First-principles data

* chalcopyrite zinc germanium diarsenide, under an applied pressure of 2 GPa: r2SCAN0 calculated lowest direct bandgap 1.974 eV; vs observed: ZnGeAs2 (chalcopyrite, I-42d) at ambient pressure: band gap = 1.15 eV (300 K)
* bismuth orthoniobate (BiNbO4) in Cmc21, ε_biax = -1.5% in the (001) plane: TASK calculated lowest direct bandgap 3.678 eV; vs observed: unstrained BiNbO4 (P-1): band gap = 3.36 eV (powder, diffuse reflectance)
* C10H6Se2 in P-1, +2% biaxial strain parallel to (001), zero out-of-plane strain: rVV10 calculated lowest direct bandgap 2.236 eV
* PbHgS2 in P3m1: HSE12 calculated lowest direct bandgap 1.658 eV
* GaAl3BP5 in R3m, -1% biaxial strain in the (10-10) plane: GW (G0W0 from PBEsol) calculated lowest direct bandgap 1.724 eV
* Ta2Co2AlSb in I-42d: HSE06 hybrid DFT calculated lowest direct bandgap 1.361 eV
* RbHgTlCl6 in P312: HSE06 hybrid DFT calculated lowest direct bandgap 3.403 eV, Voigt–Reuss–Hill shear modulus 2.83 GPa, Young's modulus (Voigt–Reuss–Hill average) 7.97 GPa, elastic tensor component C11 28.34 GPa, elastic tensor component C12 20.64 GPa, elastic tensor component C13 9.71 GPa
* CaMn2O5 in Pmmn, +2% [001] uniaxial strain: HSE06 hybrid DFT calculated lowest direct bandgap 2.139 eV, largest local spin magnetic moment μ_spin 2.827 μB
* CsBiSSe in R3m: TASK calculated lowest direct bandgap 2.509 eV
* tetragonal CaTiO3 in I4/mcm, -2.25% uniaxial strain along [001]: SCAN0 calculated lowest direct bandgap 4.914 eV; vs observed: unstrained CaTiO3 (orthorhombic perovskite, Pnma): smallest direct gap = 3.5 eV (Gamma-Gamma, approximate)
* As4Te3S3 in Cm, +2.4% biaxial strain in the (001) plane: DFT-LDA calculated lowest direct bandgap 0.772 eV
* In7GaSe5S3 in P3m1: rVV10 (remark: doubtful: the gap is so narrow that the bands may be crossed or inverted) calculated lowest direct bandgap 0.139 eV
* C20H19NO4 in P-1, ε_biax = -1.2% in the (010) plane: HSE06+D3(BJ) calculated lowest direct bandgap 2.716 eV
* Ba4Sr3MgSi4 in Pm: GW (G0W0 from r2SCAN) calculated lowest direct bandgap 0.506 eV
* Tl2CdGeO4 in I-4, fixed K2CdGeO4 cell: rMGGAC calculated lowest direct bandgap 2.183 eV
* C8H20AuF6N4P in C2/m, under an applied pressure of 2 GPa: r2SCAN+D3(BJ) calculated lowest direct bandgap 3.808 eV
* C18H15ClF3NO in P1: rVV10 (remark: doubtful: the cell isn't fully relaxed) calculated lowest direct bandgap 3.343 eV
* C10H7F2N3O in P-1: HSE06+D3 calculated lowest direct bandgap 4.478 eV
* C2H4S2 in Pna21, at 3 GPa: HSE06+D3 calculated lowest direct bandgap 3.089 eV
* RbAlS2 in C2/c: r2SCAN0 calculated lowest direct bandgap 5.380 eV, 50th-percentile optical transition energy 9.327 eV
* Rb2ZrI3Br3 in R-3m, under an applied pressure of 1 GPa: HSE06 hybrid DFT calculated lowest direct bandgap 2.779 eV
* BaSrMgGa2As4 in Cm: HSE06 hybrid DFT calculated lowest direct bandgap 0.786 eV
* CuPN2 in I-42d, +1.6% biaxial strain in the (100) plane: HSE06 hybrid DFT calculated lowest direct bandgap 3.748 eV, strain energy per atom 5.213 meV atom⁻¹, mean in-plane normal stress in the tension-positive convention 5.617 GPa
* C4H7I2NTe2 in Cc, +3.6% uniaxial deformation along [001], cell otherwise fixed: HSE06 hybrid DFT calculated lowest direct bandgap 2.822 eV, m_h* (harmonic average over directions) 3.337 m0, strain energy per atom 0.449 meV atom⁻¹, uniaxial stress (tension positive) 0.181 GPa
* In4Ga2Se5S in P3m1, under an applied pressure of 2 GPa: MS-B86bl calculated lowest direct bandgap 0.750 eV
* Cd2Be3Se5 in I-4m2: revTPSS calculated lowest direct bandgap 1.931 eV
* Al4P3Bi in I-42m: DD-RSH-CAM calculated lowest direct bandgap 1.568 eV
* bismuth orthotantalate (BiTaO4) in I41/amd: HSE06 hybrid DFT calculated lowest direct bandgap 4.552 eV, 50th-percentile optical transition energy 8.697 eV; vs observed: BiTaO4 (P-1): band gap = 2.77 eV (powder, UV-visible diffuse reflectance)
* silicon(IV) oxide (SiO2) in P21/c: HSE06 hybrid DFT calculated lowest direct bandgap 7.441 eV, m_h* (harmonic average over directions) 3.184 m0; vs observed: SiO2 (P42/mnm): optical gap = 8.75 eV (single crystal, 290 K, optical absorption threshold)
* BaAg2SiSe2Te2 in Fmm2, +1% [001] uniaxial strain: PBEsol+D3 calculated lowest direct bandgap 0.648 eV
* MgAl2GeO6 in P-3m1, -1.6% biaxial strain in the (0001) plane: r2SCAN+D3(BJ) calculated lowest direct bandgap 0.805 eV
* CuBC4N4 in P-43m, +1% biaxial strain in the (110) plane: DFT-LDA calculated lowest direct bandgap 3.370 eV